First-principles data

| crystal | symmetry | system | method | remark | total (electronic + ionic) dielectric constant | lab value |
|---|---|---|---|---|---|---|
| NaRb2TlF6 | R-3 | -1.5% (0001) biaxial strain | PBEsol | - | 10.6 | - |
| LaBr2Cl | Cmcm | - | PBEsol | - | 8.3 | - |
| Zn5CdTe6 | P31m | - | PBEsol | doubtful | 11.2 | - |
| ZnAl2SnN4 | Pm | - | PBEsol | doubtful | 10.7 | - |
| Ca2TaN3 | C2/c | - | r²SCAN+D3(BJ)-ATM | - | 32.4 | - |
| Be2ZnSe3 | Cc | +3.6% biaxial strain in the (001) plane, other dimensions held | r²SCAN | - | 9.0 | - |
| Cu2InAlS4 | I-42m | - | r²SCAN+D3(BJ)-ATM | doubtful | 9.4 | - |
| Al3AsSb2 | P-4m2 | - | PBEsol | doubtful | 13.1 | - |
| half-Heusler TiPtGe | F-43m | -0.75% uniaxial strain along [110] | PBEsol | - | 23.9 | - |
| Na2MgHgF6 | R3 | +1% uniaxial strain parallel to [1-100] | r²SCAN | - | 6.4 | - |
| Ta3NbCo4Ge4 | P-43m | - | r²SCAN | - | 28.5 | - |
| RbLiZrF6 | P312 | using the CsLiZrF6 cell parameters | PBEsol | - | 7.8 | - |
| monoclinic CaGe2O5 | - | -2% uniaxial strain parallel to [010] | r²SCAN | - | 11.1 | unstrained CaGe2O5 (phase not stated): static permittivity = 10.9 (ceramic, at 10 GHz) |
| LiScNiPb | F-43m | - | r²SCAN | doubtful | 30.7 | - |
| PbB2ZrO6 | R-3 | - | PBEsol | - | 23.5 | - |
| Be3HgTe4 | P-43m | - | PBEsol | doubtful | 11.5 | - |
| BaSrAsBr | R3m | - | r²SCAN+D3(BJ)-ATM | - | 12.0 | - |
| Zn3Al2Se6 | R3 | - | r²SCAN | - | 8.8 | - |
| ScAl3N4 | R3m | under biaxial strain of +1.5% in the (0001) plane, other dimensions fixed | PBEsol | - | 10.4 | Al0.75Sc0.25N (wurtzite, P63mc): static permittivity = 12.5 (film, along c, impedance spectroscopy) |
| zinc-blende SrO | - | - | PBEsol | - | 7.0 | SrO (cubic, Fm-3m): static permittivity = 13.3 |
| Li2SnGeSe3S | Cm | -0.8% (100) biaxial strain | r²SCAN | - | 21.4 | - |
| Mg5S3Se2 | Cm | +1.2% (001) biaxial strain | PBEsol | - | 7.0 | - |
| Ga3AlN4 | Pm | - | PBEsol | - | 9.9 | - |
| Ca3Se2Te | P-3m1 | - | PBEsol | - | 12.5 | - |
| SnO2 | Ibam | - | r²SCAN | - | 8.8 | SnO2 (cassiterite, P42/mnm): static permittivity = 13 (natural mineral grains) |
| Bi5SbWO12 | P1 | +1.5% biaxial strain in the (010) plane | PBEsol | - | 48.2 | - |
| K2NaLiSSe | Pmm2 | -0.5% biaxial strain in the (100) plane | PBEsol | - | 10.0 | - |
| Ba4BiCl5 | Immm | - | r²SCAN+D3(BJ)-ATM | - | 9.0 | - |
| KCaP | P4/nmm | - | PBEsol | doubtful | 27.2 | - |
| CsCaP | P4/nmm | at 8 GPa | r²SCAN | - | 9.3 | - |
| LiLa2NbO6 | P21/c | +1% biaxial strain in the (001) plane, other dimensions held | PBEsol | - | 37.5 | - |
| Zn3PI3 | Pm | -2.4% uniaxial strain parallel to [100] | PBEsol | - | 9.3 | - |